Calculated properties

With PET-OMat-S (machine-learned potential), we obtain for Ni6CoSi7 (P4/mmm, tetragonal) a formation energy of -0.30 eV per atom. Calculations on Sr2Ti3O8 (C2/m, monoclinic) with hybrid DFT (HSE06) yield an onset of strong absorption (10 per μm) of 4.871 eV, a reflectance at 589 nm of 12.35 %, a refractive index at 589 nm of 2.084, an extinction coefficient at 589 nm of 0.000, a refractive index at 193 nm of 2.022 and an extinction coefficient at 193 nm of 0.936. Calculations on Ga2Al4P3As3 (P3m1, trigonal) with DFT (LDA) yield a formation energy of -0.46 eV per atom. With DFT-PBEsol, we obtain for Mg3Pd4Ga2 (P-3m1, trigonal) a volume of 15.3 Å³ per atom. With DFT (r2SCAN), we obtain for Ga2Al2NP3 (P3m1, trigonal) a density of 3.513 g/cm³, a mean distance to the nearest neighbour of 2.198 Å, a lattice constant a of 3.673 Å, a lattice constant c of 12.15 Å and a mean distance from the P site to its 4 nearest neighbours of 2.313 Å. With MS-PBEl, we obtain for In4NP2Sb (P3m1, trigonal) (P3m1 ordered phase, 10% dissimilar pairs) a computed band gap of 0.00 eV. Calculations on Ti3Re8Al (P3m1, trigonal) with MACE-MPA-0 (machine-learned potential) yield a volume of 16.3 Å³ per atom. With DFT-PBEsol, we obtain for Ga4AlBP6 (P3m1, trigonal) (remark: without LO-TO splitting) a highest zone-center phonon of 716 cm⁻¹. With SevenNet-0 (machine-learned potential), we obtain for CuMn2Al3 (P4/mmm) a lowest optical phonon at the zone centre (negative if imaginary) of 109.7 cm⁻¹. With DFT-PBEsol, we obtain for Pb2ZrHfO6 (P4mm, tetragonal) a hole mass (harmonic mean over directions) of 0.568 m_e. Experimentally, ScNbO4 (monoclinic wolframite-type, P2/c) has a band gap of 4.8 eV (powder, UV-vis diffuse reflectance). Calculations on scandium niobate (ScNbO4) (P-4m2, tetragonal) with evGW0@r2SCAN yield a computed band gap of 3.23 eV. With hybrid DFT (HSE06), we obtain for Ti3Sn (Cmcm) (-1.5% biaxial strain in the (001) plane) a density of states within about 0.2 eV of the Fermi level of 0.615 states/eV per atom, an energy relative to the unstrained cell of 6.921 meV/atom and a mean in-plane stress, positive in tension of -4.323 GPa. With PET-MAD-S 1.6 (machine-learned potential), we obtain for TlRbK2Cl4 (P2/m, monoclinic) a shear modulus (Hill average) of 9.56 GPa, a Young's modulus (Hill average) of 24.49 GPa, a Poisson's ratio (Hill average) of 0.281, a longitudinal speed of sound in a polycrystal of 3.120 km/s, a transverse speed of sound in a polycrystal of 1.722 km/s and an elastic Debye temperature of 178.4 K. Calculations on MoTi5ZrN7 (R3m, rhombohedral) with DFT (r2SCAN) yield a density of states within about 0.4 eV of the Fermi level of 0.419 states/eV per atom. Calculations on BaSnV2O8 (P-3m1, trigonal) with DFT (r2SCAN) (remark: doubtful) yield a hole mass (harmonic mean over directions) of 2.053 m_e. In experiments on Mn2Sn (P63/mmc), the saturation moment per atom is 0.9 μB. Calculations on Mn2Sn (P-62m, hexagonal) (ferromagnetically ordered) with MGGAC yield a magnetic moment of 2.36 μB per atom. Calculations on HfZrTi2O8 (P-42m, tetragonal) with DFT (r2SCAN) yield an onset of strong absorption (10 per μm) of 3.163 eV, a reflectance at 589 nm of 20.28 %, a refractive index at 589 nm of 2.639, an extinction coefficient at 589 nm of 0.000, a refractive index at 193 nm of 2.447 and an extinction coefficient at 193 nm of 1.289. With r2SCAN+D3(BJ), we obtain for ordered Ti0.8Zr0.2Se2 (P-3m1, trigonal) (+0.75% shear, axes [1-100] and [11-20]) a density of states within about 0.4 eV of the Fermi level of 0.280 states/eV per atom, an energy relative to the unstrained cell of 0.173 meV/atom and a shear stress of 0.336 GPa. In experiments on unstrained InF3 (R-3c), the band gap is 8.2 eV. With PBE0@PBE, we obtain for indium fluoride (InF3) (R-3c, rhombohedral) ((0001) plane strained biaxially by +1.5%) a computed smallest direct gap of 7.077 eV. With DFT-PBEsol, we obtain for La2NiCdO6 (R3) (R3 order with 43% unlike pairs) an energy relative to the R-3 order with 57% unlike pairs of 77.59 meV/atom and a hole mass (harmonic mean over directions) of 3.829 m_e. Calculations on CaLaSn4 (F-43m, cubic) with hybrid DFT (HSE06) yield a computed band gap of 0.00 eV. Calculations on Hf4AuZnC2 (P-6m2, hexagonal) with DFT-PBEsol yield a formation energy of -0.68 eV per atom. Calculations on CdNi2Br6 (P-31m) with hybrid DFT (HSE06) (remark: doubtful) yield an electron effective mass of 1.95 electron masses. With TM, we obtain for alpha-tungsten monoboride a reflectance at 589 nm of 62.89 %, a refractive index at 589 nm of 3.738, an extinction coefficient at 589 nm of 4.225, a refractive index at 193 nm of 2.195 and an extinction coefficient at 193 nm of 2.608. With PBEsol+SOC, we obtain for a sheet of LaI3 an electron affinity of 3.81 eV. With BLYP, we obtain for Ag3TlHfS4 (P-43m, cubic) an elastic constant C44 of 4.98 GPa, a Poisson's ratio (Hill average) of 0.366, a longitudinal speed of sound in a polycrystal of 2.676 km/s, a transverse speed of sound in a polycrystal of 1.229 km/s and an elastic Debye temperature of 131.7 K. Calculations on carbon ditelluride (CTe2) (Cmce, orthorhombic) (4 GPa) with r2SCAN+D3(BJ) yield a volume of 25.3 Å³ per atom. Calculations on La2Ni4Sb2CN (C2/m, monoclinic) (uniaxial strain ∥ [010]: +1.5%) with r2SCAN+SOC yield a density of states within about 0.2 eV of the Fermi level of 0.674 states/eV per atom. Calculations on In2H2FBr3 (P3m1, trigonal) with r2SCAN+D3(BJ) (remark: doubtful) yield an electron effective mass of 0.79 electron masses. When Cu3SbS4 (I-42m) is measured, the formation enthalpy is -248 kJ/mol (powder, 298 K, EMF). With DFT (r2SCAN), we obtain for Cu3SbS4 (P-43m) a formation energy of -0.32 eV per atom. With DFT-PBEsol, we obtain for GaAsO4 (C2/m) an electron effective mass of 0.23 electron masses. With hybrid DFT (HSE06), we obtain for Pb4SbAsBr2 (I-4m2) (+4.5% biaxial strain in the (001) plane, other dimensions held) a computed band gap of 0.20 eV.